DFT results

- YHO (#129): r²SCAN volume 12 Å^3/atom
- ZnNi$_2$Si (#225): r²SCAN volume 11 Å^3/atom
- Pt2In3 (P-3m1): r²SCAN volume 20 Å^3/atom
- Au$_2$NaCsTe$_2$ (#72): vdW-DF3-opt2 volume 35 Å^3/atom
- OsTc$_2$Ta$_2$Zr (#156): r²SCAN volume 16 Å^3/atom
- MgBe4S5 (I-4): r²SCAN volume 16 Å^3/atom
- PtLaSi (#109): r²SCAN volume 22 Å^3/atom
- CdLiBO$_3$ (#174): HSE volume 11 Å^3/atom; vs observed: volume = 10.83 Å³/atom (diffraction)
- HgHCO$_3$ (#2): HSE06+D3 volume 13 Å^3/atom
- Hg$_3$AuCaCs (#156): r²SCAN volume 32 Å^3/atom
- TaOF$_3$ (#63): r2SCAN+rVV10 volume 13 Å^3/atom
- ZnCuGeSi$_2$As$_5$ (#8): HSE volume 22 Å^3/atom
- Cs2NiVI6 (Fm-3m): r2SCAN+U volume 38 Å^3/atom
- AlSbCl6 (P63): r2SCAN+rVV10 volume 28 Å^3/atom
- FeNi$_3$Li$_4$O$_8$ (#2): r2SCAN+U volume 9 Å^3/atom
- CsLuF4 (Cmcm): r²SCAN volume 21 Å^3/atom
- ScAs (#194): r²SCAN volume 21 Å^3/atom; vs observed: ScAs (Fm-3m): volume = 20.39 Å³/atom (diffraction)
- Sr$_3$B$_2$O$_6$ (#167): r²SCAN volume 13 Å^3/atom; vs observed: volume = 13.48 Å³/atom (diffraction)
- CoSr$_2$SeO$_6$ (#225): r²SCAN volume 12 Å^3/atom
- CaMgOsH6 (F-43m): r²SCAN volume 9 Å^3/atom
- CsPb3 (P63/mmc): GGA-PBEsol volume 39 Å^3/atom
- SnPbF$_6$ (#148): GGA-PBEsol volume 14 Å^3/atom
- ReNCl$_4$ (#79): rev-vdW-DF2 volume 23 Å^3/atom
- In4SiP (P-3m1): GGA-PBEsol volume 23 Å^3/atom